[DFT (PBEsol)] rock-salt AgCl (Fm-3m, cubic): V/N = 20.2 Å³/atom; vs experimental value: volume = 21.33 Å³/atom (diffraction)
[DFT (r2SCAN)] CdHgSSe (P3m1): V/N = 27.5 Å³/atom
[MACE-MPA-0 (machine-learned potential)] In3P2Sb (I-4m2): V/N = 29.6 Å³/atom
[DFT (PBE)] Zr5C2N3 (C2/m, monoclinic): V/N = 12.5 Å³/atom